DFT results

Compound & Symmetry & Case & Theory & Remark & Work function Φ [eV] & experiment \\
\hline
GeSSe & P3m1 & nanosheet, 4L & r2SCAN & doubtful & 5.50 & - \\
PbSnSe2Te & R3m & sheet, 1 layer & r2SCAN+rVV10+SOC & doubtful & 6.05 & - \\
Pd2SiGe & Pmc21 & (010) surface, 12.3 Å film & PBE & - & 4.29 & - \\
Co2ZnGe & Fm-3m & (110) surface, 4.0 Å film & LDA & - & 4.88 & - \\
rock-salt TaC & - & (001)-oriented surface, 11.2 Å slab & PBEsol & - & 3.95 & work function = 4.3 eV ((001) face, experiment quoted from Aizawa) \\
WC-type NbN & - & (11-20)-oriented surface, 7.3 Å slab & PBE & - & 4.04 & NbN (phase not stated): work function = 3.92 eV \\
ordered PtS$_{0.5}$SeTe$_{0.5}$ & - & In$_{\mathrm{Pt}}$ (next to 3 Se and 3 Te) in a sheet, 1 in every 8 substituted & PBE+D3(BJ) & doubtful & 5.17 & - \\
Ta$_3$CN$_2$ & Amm2 & (010)-oriented surface, 9.2 Å slab & PBE & - & 4.46 & - \\
WMo$_2$Si$_6$ & C222 & (001)-oriented surface, 19.8 Å slab & PBE & - & 4.18 & - \\
ordered Zr$_{0.5}$Ti$_{0.5}$Se$_2$ & P2/m & nanosheet, 2L & PBE+D3(BJ) & - & 5.36 & - \\
ordered W$_{0.5}$Mo$_{0.5}$Ge$_{0.5}$Si$_{1.5}$ & P4mm & (110)-oriented surface, 4.6 Å slab & PBEsol & - & 4.55 & - \\
Bi$_3$Se$_4$ & R-3m & nanosheet, 2L & r2SCAN+D4 & - & 4.60 & - \\
SnMoS$_4$ & Pmmn & nanosheet, number of layers: 1 & PBE & - & 5.91 & - \\
S & Pm-3m & (001) surface, 15.2 Å film & PBEsol & doubtful: the cells may differ in a second way, such as a distortion that only some of them made, so their differences needn't come from the stated change & 5.28 & S (Fddd): work function = 5.4 eV \\
HfS$_2$TaTe$_2$ & P2/m, #10 & 2D sheet, 2L & rev-vdW-DF2 & - & 4.79 & - \\
NaCuAs & P6$_3$/mmc & (11-20)-oriented surface, 4.1 Å slab & r2SCAN & - & 4.76 & - \\